Simulation summary

* YNbO4 in P2/c: MACE-MPA-0 (machine-learned potential) cell volume per atom 12.7 A^3/atom; vs measured: YNbO4 (C2/c): volume = 12.36 Å³/atom (diffraction)
* CoB in Pnma: PET-OMat-S (machine-learned potential) cell volume per atom 7.8 A^3/atom; vs measured: volume = 7.86 Å³/atom (diffraction)
* PbGe in F-43m: GGA-PBE cell volume per atom 33.2 A^3/atom
* InAlO3 in R3c: r²SCAN cell volume per atom 10.2 A^3/atom
* trigonal Na₂TeO₃ in P321: GGA-PBEsol cell volume per atom 15.4 A^3/atom; vs measured: Na2TeO3 (P21/c): volume = 14.67 Å³/atom (diffraction)
* monoclinic Ca₂Ge₂Se₃Te₃ in Cm: GGA-PBEsol cell volume per atom 27.7 A^3/atom
* rhombohedral GaS in R3m: PET-MAD-S 1.6+D3(BJ) (machine-learned potential) cell volume per atom 21.3 A^3/atom; vs measured: GaS (P63/mmc): volume = 21.57 Å³/atom (diffraction)
* cubic AgCuNiSn in F4̄3m: PET-OMat-S (machine-learned potential) cell volume per atom 15.3 A^3/atom
* orthorhombic Au₄PbSiP₄ in Amm2: GGA-PBE cell volume per atom 21.0 A^3/atom
* monoclinic SnPtS₂Se₂ in Pm: SevenNet-l3i5+D3(BJ) (machine-learned potential) cell volume per atom 21.2 A^3/atom
* monoclinic K₄AgAuSbAs in Cm: GGA-PBEsol cell volume per atom 30.9 A^3/atom
* AlGa3P4 in P-43m: PET-OMat-S (machine-learned potential) cell volume per atom 20.9 A^3/atom
* PaSb2 in P4/nmm: r²SCAN cell volume per atom 27.4 A^3/atom
* MgCo6P4 in P-6m2: PET-OMat-S (machine-learned potential) cell volume per atom 11.4 A^3/atom; vs measured: volume = 11.62 Å³/atom (diffraction)
* AlB2-type CrB₂: GGA-PBEsol cell volume per atom 7.4 A^3/atom; vs measured: volume = 7.82 Å³/atom (diffraction)
* YBiI6 in R3: DFT-LDA cell volume per atom 39.8 A^3/atom
* fcc Cu: EAM (force field) cell volume per atom 11.8 A^3/atom; vs measured: volume = 11.79 Å³/atom (293 K, diffraction)
* monoclinic Ga₂GeSiO₇ in Cm: SevenNet-l3i5 (machine-learned potential) cell volume per atom 11.4 A^3/atom
* diamond cubic Si: PET-MAD-S 1.6 (machine-learned potential) cell volume per atom 20.2 A^3/atom; vs measured: volume = 20.02 Å³/atom (diffraction)
* monoclinic TiGeSi in C2/c: MACE-MPA-0 (machine-learned potential) cell volume per atom 15.0 A^3/atom
* triclinic Ga₂Al₄P₂Sb₃As in P1: MACE-MPA-0+D3(BJ) (machine-learned potential) cell volume per atom 24.4 A^3/atom
* monoclinic RbAuI₃ in C2/m: GGA-PBEsol cell volume per atom 39.1 A^3/atom; vs measured: volume = 40.85 Å³/atom (295 K, diffraction)
* monoclinic W₄S₃Se₄Te in Cm: rev-vdW-DF2 cell volume per atom 20.3 A^3/atom
* cubic Ni₄SiGeO₈ in F4̄3m: PET-OMat-S (machine-learned potential) cell volume per atom 9.9 A^3/atom